Computed values

LDA gives ordered W0.5Mo0.5O3 in No. 156 (remark: doubtful: it includes the strain energy of another functional's geometry) a formation energy of -2.37 eV per atom. sX-LDA predicts that In5GaAs2Sb4 in No. 8 has a computed energy band gap of 0.00 eV. As measured, B2O3 (P3121) has a band gap of 9.0 eV (α, hexagonal). PBE0 gives B2O3-I (relaxed from P3121) a computed energy band gap of 9.20 eV. PBEsol predicts that the strontium bismuth iodide Sr2BiI in No. 166 (P2/m configuration, 50% heteroatomic pairs) has a volume per atom of 39.4 Å³/atom. As measured, unstrained VCo3 (P6/mmm) has a volume of 11.21 Å³/atom (diffraction). MACE-MPA-0 (machine-learned potential) gives the V-Co compound VCo3 in No. 194 (-3% isotropic strain within the (10-10) plane) a volume per atom of 10.5 Å³/atom. GW (G0W0@HSE06) predicts that the lead cadmium selenide Pb3CdSe4 in No. 38 (pressurized to 3 GPa) has a computed energy band gap of 0.79 eV. PBEsol predicts that the Sc-Ti-Cd compound Sc4TiCd5 in No. 123 has a bulk modulus K of 80 GPa. MACE-MPA-0 (machine-learned potential) gives ScSbY2O6 in No. 146 a volume per atom of 14.2 Å³/atom.